Computed values

Q: What does r2SCAN give for the neutral copper vacancy (V_Cu) (5-fold site) in Sr2MgCu3As4 in #115 (40-atom cell)?
A: The mean outward shift of the defect site's first shell of neighbours is -0.021 Å and the largest shift of a host atom is 0.073 Å.

Q: What does PBEsol give for the neutral hafnium vacancy (V_Hf) in Hf2Ti2Al3 in #65 (28-atom cell, from the pure elements)?
A: The formation energy is 3.8 eV.

Task: estimate the r2SCAN result for the (110) facet of SrPdTe in #109 (18.8 Å film).
Answer: computed smallest direct gap 0.625 eV

Task: estimate the HSEsol result for GaAl2As3 in #36.
Answer: computed smallest direct gap 2.062 eV and hole mass (harmonic mean over directions) 0.263 m_e

Task: estimate the HSE06 result for a neutral Al vacancy (site 3 of 5) in GaAl5N4P2 in Cm (24-atom cell).
Answer: computed widest gap near the Fermi level 0.289 eV and computed gap between filled and empty levels 0.000 eV

Q: What does MEAM (force field) give for Pt3Ni4 in #71?
A: The lowest optical phonon at the zone centre (negative if imaginary) is 65.33 cm⁻¹.

Q: What does PBEsol give for a nickel-for-palladium substitution (Ni_Pd) (next to 2 Pd, 6 Ru and 4 Ta) in Ta2Ru3Pd3 in #47 (1 in 12)?
A: The density of states within about 0.4 eV of the Fermi level is 0.736 states/eV per atom.

Q: What does BEEF-vdW give for the (100) facet of Ga5NAs4 in #44 (3.8 Å film)?
A: The ionization energy is 5.7 eV.

Task: estimate the SOGGA11 result for the neutral nickel vacancy (V_Ni) in PtNi4 in #87 (30-atom cell).
Answer: density of states within about 0.4 eV of the Fermi level 1.606 states/eV per atom, spin polarisation near the Fermi level -48.88 %, net spin moment of the cell 16.54 μB and largest spin moment on one atom 0.693 μB

Task: estimate the HSE06 result for the (110) facet of gallium tantalate (GaTaO4) in #109 (11.6 Å film).
Answer: surface energy 1.1 J/m2

Q: What does HSEsol give for the (101) facet of Ruddlesden-Popper Sr3Fe2O6 in #139 (3.7 Å film) (remark: not the ground state; doubtful: this k-mesh is coarse for a metal)?
A: The electron affinity is 2.1 eV.

Task: estimate the BEEF-vdW result for BaRuIrO6 in #149.
Answer: net magnetic moment 0.1 μB/atom

Task: estimate the LDA result for the (111) facet of RhIn2 in #225 (7.2 Å film).
Answer: work function 4.4 eV

Task: estimate the LDA result for the (10-10) surface of Ca2CdO3 in P-3m1 (11.7 Å film) (remark: doubtful: it includes the strain energy of another functional's geometry).
Answer: surface energy 1.9 J/m2

Task: estimate the LDA result for the (110) facet of ordered CdSe0.5Te0.5 in #122 (8.9 Å film).
Answer: ionization energy 5.7 eV

Q: What does EV93 give for ordered RhAs0.5Sb0.5 in #14?
A: The density of states within about 0.4 eV of the Fermi level is 0.471 states/eV per atom.

Task: estimate the r2SCAN result for Ba3SrLa2O6 in #5.
Answer: density 6.386 g/cm³, mean distance to the nearest neighbour 2.533 Å, lattice constant a 6.516 Å, lattice constant b 11.37 Å, lattice constant c 6.507 Å and β of the conventional cell 109.6 °

Q: What does MGGAC give for YPtPdIn in P-3m1?
A: The density of states within about 0.4 eV of the Fermi level is 0.515 states/eV per atom.

Q: What does HISS give for the (010) facet of Sr2InNbO6 in #14 (5.8 Å film)?
A: The computed smallest direct gap is 4.970 eV.

Task: estimate the r2SCAN result for MnRh2TeO8 in #10.
Answer: lattice constant a 4.478 Å, lattice constant b 6.131 Å and lattice constant c 4.586 Å

Task: estimate the r2SCAN result for Fe substituting for Ir in Ca5Ir3O12 in P-62m (1 in 6) (remark: doubtful: the cells may be in different spin or electronic states, so their differences needn't come from the stated change).
Answer: substitution energy -2.5 eV

Q: What does OFR2 give for Ru2Sn3Pb in #42?
A: The density of states within about 0.4 eV of the Fermi level is 0.700 states/eV per atom and the energy of mixing from RuSn2 and RuPb2 in the I4/mcm structure is 13.25 meV/atom.

Q: What does HSE06 give for a neutral Na vacancy in Na2CuAs in Cmcm (32-atom cell)?
A: The computed widest gap near the Fermi level is 1.212 eV and the computed gap between filled and empty levels is 0.000 eV.

Experimentally, undoped CuCNS (P63mc) has a band gap of 3.6 eV.
Task: estimate the DSH result for an antimony-for-copper substitution (Sb_Cu) in beta-CuCNS in #186 (1 in 8).
Answer: computed widest gap near the Fermi level 2.282 eV and computed gap between filled and empty levels 2.282 eV